- CuInSn2P4 (I-4): SCAN computed E_g 0.47 eV
- Nb4VSe8 (P63/mmc), at 4 GPa: HSE06 computed E_g 0.00 eV
- Pb2AsNbO6 (Pmm2): mBJ computed E_g 0.31 eV
- ZrMoO5 (I4mm), at 4 GPa: HSE06@PBE computed E_g 2.73 eV
- cubic cesium lead fluoride (Pm-3m), (001) biaxial strain, ε_∥ = +1.5%, ε_⊥ = 0: LDA (VWN) computed E_g 2.65 eV
- GaVC2 (P3m1): PBE computed E_g 0.43 eV
- zinc-blende HfC (F-43m): PBE computed E_g 0.31 eV
- SnWO5 (Pm), uniaxial strain ε = +1.2% along [001]: HSE06@PBE computed E_g 2.08 eV
- In4AlAs5 (Cm), -3% uniaxial strain along [010]: vdW-DF-cx computed E_g 0.00 eV
- zinc-blende GaN (F-43m): HSE06@PBE computed E_g 2.74 eV; vs experimental value: band gap = 3.23 eV (cubic, 300 K)
- AuScCl4 (C2/m): GW (G0W0 from PBE) computed E_g 3.10 eV
- RbHgSe (Cmcm): PBEsol computed E_g 0.00 eV
- B5P2As2Sb (Imm2): r²SCAN computed E_g 0.57 eV
- BiSbTe3 (P2/m), uniaxial strain ε = +3% along [010]: HSEsol computed E_g 0.30 eV
- rock salt cesium iodide, (111) biaxial strain, ε_∥ = +3%, ε_⊥ = 0: HSE06@PBE computed E_g 4.79 eV; vs experimental value: CsI (B2 (CsCl type), Pm-3m): band gap = 6.4 eV (at zero pressure)
- In2TeSe (Cm), uniaxial strain ε = -2.4% along [100]: HSE06@PBE computed E_g 0.87 eV
- InH3 (indium trihydride) (Pm-3m): WC computed E_g 0.00 eV
- Sn3Ge5 (Pm): rev-vdW-DF2 computed E_g 0.00 eV
- ZrTi3Si4 (Cmc21): PBE computed E_g 0.00 eV
- delta-gallium selenide: HSE06@PBE computed E_g 1.51 eV; vs experimental value: GaSe (P63mc): band gap = 3.0 eV (film, 2 layers, 77 K, scanning tunnelling spectroscopy)
- cubic GeTe (Fm-3m): HSE06 (remark: doubtful: the step to a band edge, which was taken from another method's bands, may not hold here) computed E_g 0.55 eV; vs experimental value: GeTe (R3m): optical gap = 0.8 eV (crystalline, approximate absorption edge, probably Burstein-shifted above the true gap)
- InAlN2 (P3m1), +0.75% equibiaxial strain in (0001): GW (G0W0 from PBE) computed E_g 2.06 eV; vs experimental value: Al0.5In0.5N (alloy, wurtzite, P63mc): optical gap = 2.56 eV (film, sputtered on sapphire, degenerate n-type 10^20-10^21 cm-3, Burstein-Moss shifted)
- HfTi3NbN5 (I4mm): LDA computed E_g 0.00 eV
- SnReS4, sheet: PBE computed E_g 0.00 eV
- Nb3As (Pm-3n), +1.12% shear, axes [001] and [110]: r²SCAN computed E_g 0.00 eV; vs experimental value: unstrained Nb3As (Ti3P type, P42/n): band gap = 0 eV (a metal, no gap)
- ScF3 (Pm-3m): HSEsol computed E_g 8.59 eV
- AuBr (gold(I) bromide), 2D form: PBE0@PBE computed E_g 3.82 eV
- Cd2ScAl3O8 (R-3m): PBE computed E_g 2.53 eV
- GaAl3P2As2 (Pm): PBE computed E_g 1.49 eV
- Ga2PAs (Cm), uniaxial strain ε = -1.5% along [100]: HSE06@PBE computed E_g 1.57 eV; vs experimental value: unstrained GaP0.5As0.5 (alloy, F-43m): band gap = 2.05 eV
- SnPbSe2 (Pmn21): rev-vdW-DF2 computed E_g 0.57 eV
- CuIn (Pm-3m): SCAN computed E_g 0.00 eV